SrCrF6 (C2/m), (100) surface, ending in F over 2 F, from the bulk band edges | r2SCAN+U | VBM depth below vacuum 8.04 eV
SrSn4Te5 (Immm, orthorhombic), (011) surface, a half-occupied layer of Te termination above Sn, Te, Sn, Te and Sr, from the bulk band edges | HSE06 | VBM depth below vacuum 4.57 eV
La6TiGe2S14 (P3), (10-10) surface, ending in S over S and La, from the bulk band edges | HSE06 | VBM depth below vacuum 4.83 eV
MnGa2Se4 (P-42m), (101) surface, ending in half a plane of GaSe2 over Se, from the bulk band edges | HSE06 | VBM depth below vacuum 6.06 eV
Dy2Be2GeO7 (P-421m), (101) surface, ending in Dy over O, from the bulk band edges | r²SCAN (remark: 4f levels left out) | VBM depth below vacuum 6.79 eV
tetragonal strontium stannate (I4/mcm, tetragonal), (001) surface, SrO termination above SnO2, from the bulk band edges | r²SCAN | VBM depth below vacuum 4.44 eV [experiment: SrSnO3 (Pnma): ionisation energy 8.024 eV (film, 11 nm, in situ UPS)]
Sr3HfTi2O9 (P-3m1), (01-11) surface, ending in HfTi2O6 over Sr3O3, from the bulk band edges | r²SCAN | VBM depth below vacuum 6.13 eV
La3AgSiS7 (P6_3, hexagonal), (10-11) surface, S termination above a half-occupied layer of S, Ag, La (out of LaS) and La2S2, from the bulk band edges | r²SCAN | VBM depth below vacuum 5.80 eV
Ba2GeTe2Se2 (P2_1/m, monoclinic), (10-4) surface, Ba0.5Te0.5 (out of Ba2GeTe2Se2) termination above a half-occupied layer of Ba2GeTe2Se2, Ba1.5GeTe1.5Se2 (out of Ba2GeTe2Se2) and Ba2GeTe2Se2, from the bulk band edges | HSE06 | VBM depth below vacuum 3.75 eV
CaMg2(SO4)3 (P6_3/m, hexagonal), (11-20) surface, 2 O termination above 2 O, S and 2 S, from the bulk band edges | HSE06 | VBM depth below vacuum 10.45 eV
thulium pentaphosphide (P2_1/m, monoclinic), (10-2) surface, a half-occupied layer of P termination above TmP2, from the bulk band edges | r²SCAN (remark: 4f levels left out) | VBM depth below vacuum 5.25 eV
BeSnSb2 (I-42d, tetragonal), (101) surface, a half-occupied layer of Sb termination above Be, from the bulk band edges | HSE06 | VBM depth below vacuum 4.46 eV
Sr2MnMoO6 (I4/m), (100) surface, ending in half a plane of O over half a plane of O and Sr2MnMoO2, from the bulk band edges | r2SCAN+U | VBM depth below vacuum 4.24 eV
GaSbS3 (Pnma), (111) surface, ending in S over Sb, S and S, from the bulk band edges | r2SCAN+rVV10 | VBM depth below vacuum 6.47 eV
CuInSnSe4 (I-4, tetragonal), (001) surface, a half-occupied layer of Sn termination above 2 Se, from the bulk band edges | HSE06 | VBM depth below vacuum 5.47 eV
calcium cyanamide (Pnma, orthorhombic), (010) surface, CaCN2 termination above CaCN2, from the bulk band edges | r²SCAN | VBM depth below vacuum 4.98 eV